barylite (BaBe2Si2O7) (Pnma): theory against experiment

### Volume
| source | value | notes |
|---|---|---|
| lab | 11.20 Å³/atom | diffraction |
| r2SCAN meta-GGA | 11.16 Å³/atom | calculated |